Crystal  Symmetry  System  lab value  Method  Remark  Result
PbAg2SnS4  I222  started as I222 (form 1)  -  M05-2X  -  calculated band gap 3.84 eV
HfSn3S5Te3  P3m1  -  -  r2SCAN+D3(BJ)  -  volume 26.2 Å³/atom
Hf2Pt2Co2ZnGa  P-4m2  at 1.5 GPa  -  DFT (PBEsol)  -  change in volume -0.774 %
BaMgAu2Zn  F222  F222 order  -  PET-OMat-S (machine-learned potential)  -  volume 24.8 Å³/atom
Mg2Sc3MnS8  R-3m  at 1 GPa  -  DFT (PBEsol)  -  calculated band gap 0.00 eV
Cu2GaAlS4  Ama2  -  -  r2SCAN meta-GGA  -  energy relative to the I-42m order 43.93 meV/atom
α-germanium monosulfide  -  +1.8% shear strain between [100] and [010]  unstrained GeS (orthorhombic layered, Pnma): hole mass = 1.59 m_e (along b, 77 K, ARPES)  rev-vdW-DF2  -  hole mass (harmonic mean over directions) 0.446 m_e; energy relative to the unstrained cell 0.391 meV/atom; shear stress 0.340 GPa
MnNi5  P-62m  -2.25% biaxial strain in the (0001) plane, other dimensions held  -  r2SCAN meta-GGA  doubtful  energy relative to the unstrained cell 17.35 meV/atom; mean in-plane stress, positive in tension -12.02 GPa
cadmium gallate spinel  -  at 4 GPa  -  r2SCAN meta-GGA  -  mean electron effective mass 0.24 m_e
NbNi2Al  P4/mmm  -  -  AM05  -  volume 12.7 Å³/atom
Rb2Ag2TiSe4  C222  -  -  HSE06 hybrid DFT  -  calculated smallest direct gap 2.597 eV; median energy of the optical transitions 6.049 eV
Heusler NbCo2Al  Fm-3m  at 2 GPa  -  PET-OMat-S (machine-learned potential)  -  volume 13.2 Å³/atom